Within DD-PBE0, 1T-HfSe$_2$ (space group P$\bar{3}$m1) (-1.6% [1$\bar{1}$00] uniaxial strain) is found to have a calculated smallest direct gap of 1.869 eV. As measured, unstrained HfSe2 (1T, P-3m1) has a smallest direct gap of 2.02 eV (reflectivity). antifluorite SiSr$_2$ was studied in HSEsol, where its calculated smallest direct gap equals 0.732 eV.